Calculated properties

1. Ba2H3I [P-3m1]: r²SCAN incompressibility 29 GPa
2. double perovskite FeMn₂O₆Re: r2SCAN+U largest local spin moment inside an integration sphere 4.14 Bohr magnetons, splitting between spin-up and spin-down bands averaged over the top 1 eV of filled states 0.072 eV, average spin splitting in the lowest 1 eV of unoccupied states 0.045 eV, min E(other magnetic orders) − min E(altermagnetic orders) 2.8 meV per magnetic atom; vs measured: ordered moment 4.86 μB (for Fe, 1.5 K, neutron powder diffraction)
3. AgAs₃O₈ [C2/m]: r²SCAN Ag 4d electron count per atom (filled states) 9.9, centre of gravity of the occupied Ag 4d states with respect to the top of the valence band -1.13 eV, As 4s electron count per atom (filled states) 0.6, centre of gravity of the occupied As 4s states with respect to the top of the valence band -11.03 eV, As 4p electron count per atom (filled states) 1.2, centre of gravity of the occupied As 4p states with respect to the top of the valence band -6.95 eV
4. Ti2V2Ni [I4/mmm]: r²SCAN mean Ti Bader volume 11.3 Å³, mean V Bader volume 14.8 Å³, mean Ni Bader volume 17.9 Å³